Simulation summary

cubic ordered Mg0.75Zn0.25Te (P-43m)
functional: DFT-r2SCAN
ε∞ (r2SCAN): 5.57

rhombohedral Sb3AsS6 (R3m)
functional: r2SCAN+rVV10
ρ_calc: 4.51 g cm⁻³
ΔE vs. competing phases: 98 meV per atom
cohesive energy Ec: 3.17 eV per atom

monoclinic Zn15BeO16 (Cm)
functional: r2SCANh
calculated Eg: 2.4 eV

CdBeS2 (Pna21)
functional: a hybrid's calculation of manganese's light (HSE06 ΔSCF on r2SCAN+U's structure, scaled to measurement)
Eem(Mn²⁺): 2.157 eV

KTeS3 (P-1)
functional: DFT-r2SCAN
enthalpy of formation: -0.5 eV per atom

monoclinic ZrNi3Ge2 (C2/m)
functional: DFT-PBEsol
enthalpy of formation: -0.6 eV per atom

tetragonal Hf4Ru5In(110) surface (P4/mmm)
functional: DFT-r2SCAN
surface energy σ: 2.5 J/m²

MgZnSn2As4 (I-4), Cr on Sn's site
functional: r2SCAN+rVV10, against HSE06's band edges
acceptor energy level EA measured from the top of the valence band: 0.60 eV
ionisation energy of the defect's deepest level with respect to the closer band edge: 0.38 eV

Zr2RhGe2 (C2/m), (20-1) surface
functional: RPBE
O adsorption energy (RPBE): -1.365 eV

YMnIr (Imma), (121) surface
functional: DFT-r2SCAN
surface energy σ: 1.7 J/m²

monoclinic LaCuSe2 (P2_1/c)
functional: DFT-r2SCAN
volume: 23 Å³/atom
lab value: volume 23.06 Å³/atom (diffraction)

ternary skutterudite Rh2Ge3Se3 (R-3)
functional: G₀W₀@r2SCAN (with r2SCAN's spin-orbit coupling added)
calculated minimum direct band gap (G0W0+SOC): 1.13 eV
calculated direct QP gap minus fundamental QP gap (G_0W_0, SOC included): 0.04 eV

monoclinic PrSbO4 (P2_1/c)
functional: DFT-r2SCAN
remark: 4f moments left out
magnetic moment: 0.0 μB per atom

orthorhombic Gd2MgIr2 (Immm)
functional: DFT-r2SCAN
remark: the magnetic order is undecided
site magnetic moment (max.): 7.08 μ_B
μ_0M_s: 0.00 T
absolute DOS spin polarization at EF: 0.00 %
energy by which FM order is favored over the best competing order: -1 meV per magnetic atom

monoclinic C6ON4(010) surface (P2_1/c)
functional: r2SCAN+rVV10
surface energy σ: 0.2 J/m²

orthorhombic Ca3Pt3Ga (Cmcm), O in an interstitial position
functional: DFT-r2SCAN
binding energy of a single interstitial O atom: 4.08 eV
effective volume of one added oxygen atom: 8.4 Å3
ΔM_tot of the cell on adding one O atom: 0.00 μ_B

orthorhombic Nb6C5(210) surface (Pmmm)
functional: DFT-r2SCAN
workfunction: 3.4 eV

half-Heusler LiMgSb (F-43m)
functional: DFT-HSE06
calculated Eg: 1.7 eV

orthorhombic SrGe2O5 (Cmce)
functional: DFT-r2SCAN
ε∞ (r2SCAN): 3.62

trigonal Ti3Tc2Pd (P-3m1)
functional: DFT-r2SCAN
calculated Eg: 0.0 eV

AcPt2Al (P63/mmc), neutral Pt vacancy, Pt-rich
functional: DFT-r2SCAN
E_f: 1.9 eV

hexagonal SrAg (P6_3/mmc)
functional: r2SCAN+rVV10
enthalpy of formation: -0.2 eV per atom

AgZnGaSe3 (I-42d)
functional: DFT-r2SCAN
ε∞ (r2SCAN): 7.38

hexagonal MnZn15(0001) surface (P-6m2)
functional: RPBE
remark: relaxed again to a volume 9% larger than its try's
H adsorption energy (RPBE): 0.36 eV
OH adsorption energy using the revised PBE functional of Hammer, Hansen and Nørskov: 0.03 eV
difference in adsorption energy (H minus OH) calculated with the RPBE functional: 0.33 eV

rhombohedral Cs4KLiGa2F12 (R-3m)
functional: r2SCAN+rVV10
modulus of rigidity: 18 GPa
Young's modulus of elasticity: 48 GPa

monoclinic Ba5Ru2O9(O2) (C2/c)
functional: DFT-r2SCAN
calculated Eg: 1.5 eV

rhombohedral ordered Bi2Te1.5S1.5 (R3m)
functional: r2SCAN+D4
volume: 31 Å³/atom

triclinic Nd2As4O9(100) surface (P-1)
functional: DFT-r2SCAN
surface energy σ: 0.3 J/m²

hexagonal MgMoB4 (P6/mmm)
functional: r2SCAN+rVV10
enthalpy of formation: -0.3 eV per atom

tetragonal YAu2 (I4/mmm)
functional: r2SCAN+rVV10
enthalpy of formation: -0.9 eV per atom
lab value: formation enthalpy -253.8 kJ/mol (high-temperature direct synthesis calorimetry)

monoclinic MgPt2Si2 (C2/m)
functional: DFT-r2SCAN
modulus of rigidity: 60 GPa
Young's modulus of elasticity: 158 GPa

tetragonal BaZrO3(112) surface (I4/mcm)
functional: DFT-r2SCAN
surface energy σ: 1.3 J/m²